When β-beryllium monoxide is calculated with r²SCAN, the mean atomic volume is 7 Å³/atom. In experiments on BeO (P42/mnm), the volume is 6.97 Å³/atom (diffraction). When cesium nickel telluride (CsNiTe3) [P63/mmc] is calculated with r2SCAN+rVV10, the formation energy from the elements is -0.5 eV atom⁻¹. When ordered InSb0.25As0.75 [I-42m] is calculated with r2SCAN+rVV10, the formation energy from the elements is -0.3 eV atom⁻¹. When Bi2OS2 [P4/nmm] is calculated with HSE06, the calculated Eg^dir is 1.28 eV. When Bi2OS2 (P4/nmm) is measured, the optical gap is 0.99 eV (from a Tauc plot that assumes a direct transition, at an unstated temperature, by diffuse reflectance, on a powder). We ran r²SCAN on cesium lanthanum bismuth oxide (CsLa2BiO6) [F-43m] and found that its mean atomic volume is 17 Å³/atom. When cesium thorium chloride (Cs2ThCl6) [Cmcm] is calculated with r2SCAN+rVV10, the formation energy from the elements is -2.6 eV atom⁻¹. Experimentally, Cs2ThCl6 (P-3m1) has a formation enthalpy of -2128 kJ/mol (298 K, solution calorimetry in hydrochloric acid). When SrLaO2I [Cmcm] is calculated with GGA-PBE, the formation energy from the elements is -2.8 eV atom⁻¹. When cesium nickel chromium fluoride (CsNiCrF6) [Imma] is calculated with r2SCAN+U (remark: the magnetic order is undecided), the largest site-resolved magnetic moment is 2.39 Bohr magnetons, the magnetization is 0.00 T and the E(lowest non-FM order) − E(FM) is -5 meV per magnetic atom.